| Formula | Symmetry | System | experimental value | Method | Remark | Result |
|---|---|---|---|---|---|---|
| Sb2OS2 | Cmc21 | - | Sb2OS2 (P-1): volume 21.36 Å³/atom (diffraction) | MACE-MPA-0+D3(BJ) (machine-learned potential) | doubtful: it relaxed to a cell whose proportions differ from the given one's by over 8% | cell volume per atom 21.2 Å³ per atom |
| (010) Sc₂Te₃ surface | Immm | 8.7 Å thick film | - | r2SCAN meta-GGA | - | EA 4.34 eV |
| (100) RhPd₃ surface | I4/mmm | 3.9 Å thick film | - | PET-OMat-S (machine-learned potential) | - | surface energy γ 1.65 J/m^2 |
| (010) SrY₂Ni₄Ga₂ surface | C2/m | 6.1 Å thick film | - | r2SCAN meta-GGA | - | D(E) averaged from about 0.2 eV below to about 0.2 eV above EF 0.779 states/eV per atom |
| Sc₇TiMo₂Al₆ | C2 | - | - | PET-OMAD-S (machine-learned potential) | - | compression modulus 87 GPa |
| Y₈InSn₅ | I4̄ | - | - | r2SCAN meta-GGA | - | a 9.305 angstrom; cell parameter along the c axis 9.314 angstrom |
| TiP-type ZrP | - | - | a = 3.677, c = 12.52 Å (β, hexagonal TiP type, X-ray powder diffraction) | r2SCAN meta-GGA | - | a 3.710 angstrom; cell parameter along the c axis 12.56 angstrom |
| (110) RbKCdO₂ surface | I4mm | 8.5 Å thick film | - | HSE06 hybrid DFT | - | average nearest-neighbor distance 2.275 angstrom; separation of the film's two opposite outermost atomic planes 5.923 angstrom; minimum interatomic distance 1.971 angstrom |
| Ta₂VC₂ | - | thin (112̄0)-oriented layer, thickness t ≈ 9 Å (ordered-cell indices) | - | DFT (PBEsol) | - | a 5.310 angstrom; lattice parameter b 7.387 angstrom; average nearest-neighbor distance 2.058 angstrom; height difference Δz between the highest and lowest atoms 7.646 angstrom |
| Hf2Zn3Ga | Fmmm | In substituting for Zn (site 2 of 2), 1 in 18 | - | r2SCAN meta-GGA | - | D(E) averaged from about 0.4 eV below to about 0.4 eV above EF 0.375 states/eV per atom |
| SrRh₆Ge₃Si | P6̄m2 | In on the Si site, substitution level 1/6 | - | PET-MAD-S 1.6 (machine-learned potential) | - | substitution energy 2.69 eV |
| ZrFeRhGa | F4̄3m | - | - | DFT-LDA | - | D(E) averaged from about 0.4 eV below to about 0.4 eV above EF 0.424 states/eV per atom |
| Y2Au2Pb | P42/mnm | - | - | DFT (PBEsol) | - | cell volume per atom 23.2 Å³ per atom |
| CaTaNO₂ | I4/mcm | - | - | DFT (PBEsol) | - | compression modulus 196 GPa |
| AgCdAlTe₃ | Cm | - | - | vdW-DF2 | doubtful: it includes the strain energy of another functional's geometry | E_f -0.39 eV/atom |
| BaAlSnH | P3m1 | - | - | PET-OMat-S (machine-learned potential) | - | cell volume per atom 24.7 Å³ per atom |
| SiSbTe₃ | R3̄ | - | - | r²SCAN+D3(BJ) | - | effective mass of electrons 0.14 mₑ |
| face-centered cubic Ag | - | - | - | SOGGA | doubtful | D(E) averaged from about 0.4 eV below to about 0.4 eV above EF 0.323 states/eV per atom |
| RbZnI₃ | C2/m | neutral I interstitial, simulation box of 30 atoms | - | DFT-LDA | - | total magnetic moment per cell 1 Bohr magnetons; largest atomic spin magnetic moment 0.513 Bohr magnetons |
| Hf2ZrTiN2 | Amm2 | neutral Hf-on-Zr antisite, 24-atom cell, from the pure elements | - | r2SCAN meta-GGA | - | formation energy 0.03 eV |
| Ir₃InB | Pm3̄m | neutral missing In atom, simulation box of 40 atoms | - | r2SCAN meta-GGA | - | D(E) averaged from about 0.4 eV below to about 0.4 eV above EF 0.414 states/eV per atom |
| SrCaSSe | R3m | - | - | r2SCAN meta-GGA | - | a 4.231 angstrom; cell parameter along the c axis 20.77 angstrom |
| Hf₂Zr₂S₅Se₃ | P3m1 | As on the S site (site 5 of 5), substitution level 1/15 | - | HSE06+D3(BJ) | doubtful | total magnetic moment per cell 0.500 Bohr magnetons; largest atomic spin magnetic moment 0.133 Bohr magnetons |
| (001) MnAlSi surface | P4/nmm | 11.4 Å thick film | - | MACE-MPA-0 (machine-learned potential) | - | surface energy γ 1.60 J/m^2 |
| Mg2AgInSe4 | Cm | (010) surface, 8.5 Å film | - | HISS | - | calculated lowest direct bandgap 2.601 eV |
| Mg₅Pt₄Zn₄ | P1̄ | - | - | DFT (PBEsol) | - | D(E) averaged from about 0.4 eV below to about 0.4 eV above EF 0.294 states/eV per atom |
| (101̄0) Ca₃AuIn₃Ge₂ surface | P6̄2m | 19.0 Å thick film | - | r2SCAN meta-GGA | - | D(E) averaged from about 0.2 eV below to about 0.2 eV above EF 0.281 states/eV per atom |
| Ti₃AuH₃ | Pm3̄n | neutral Ti-on-Au antisite, relative to the pure elements, supercell of 28 atoms | - | HSE06 hybrid DFT | doubtful: it includes the strain energy of another functional's geometry | formation energy 1.98 eV |
| (010) In₅AsSb₄ surface | Imm2 | 11.4 Å thick film | - | HSE06 hybrid DFT | - | ionization potential (IP) 4.92 eV |
| (112̄0) LaAuAs surface | P3m1 | 4.4 Å thick film | - | MS-PBEl | - | electron work function 3.89 eV |
| (100) YRh₂Zn₄ surface | P4₂/mnm | 3.7 Å thick film | - | DFT (PBEsol) | - | surface energy γ 1.57 J/m^2 |
| Zr3RuFe2 | P4/mmm | neutral Zr vacancy (14-fold site), 24-atom cell | - | DFT (PBEsol) | doubtful: the average over energy may be far from the value at the Fermi level itself, and can even change the other way | D(E) averaged from about 0.4 eV below to about 0.4 eV above EF 0.745 states/eV per atom |